Calculations on TiHf₃Se₅Te₃ [No. 156] (2 GPa) with rVV10 (remark: without LO-TO splitting) yield a highest Γ-point phonon frequency of 268 1/cm.
Calculations on AlGa₂N₃ [No. 156] (5 GPa) with QSGW yield a calculated band gap of 4.73 eV. Measurements on AlGa2N3 (alloy, P63mc) find a band gap of 4.09 eV (film, photoluminescence peak).
With r2SCAN+D3(BJ), we obtain for Ti₃S₄Te₂ [No. 156] (in the Zr₃S₄Te₂ lattice) a calculated band gap of 0.00 eV.
Calculations on Rb2PdF2I2 [Pmm2] with GW (G0W0@PBEsol) yield a calculated band gap of 2.73 eV.
Calculations on Zn₄AsPN₆ [No. 8] with vdW-DF-cx (remark: doubtful: it includes the strain energy of another functional's geometry) yield an E_f of -0.25 eV/atom.
With PET-OMat-S (machine-learned potential), we obtain for FeKCsGeTe₄ [No. 23] a K0 of 16 GPa.
Calculations on NbTaP₂ [No. 25] (under biaxial strain of +0.75% in the (010) plane) with r2SCAN+rVV10+SOC yield an electronic density of states near the Fermi level (within about 0.2 eV) of 0.095 states/eV per atom, an E_strain of 1.903 meV atom⁻¹ and a direction-averaged in-plane stress σip (positive for tension) of 2.563 GPa.
Calculations on SnCuAg [No. 107] with r2SCAN yield a min. optical phonon freq. at Γ (imag. as negative) of 85.85 1/cm.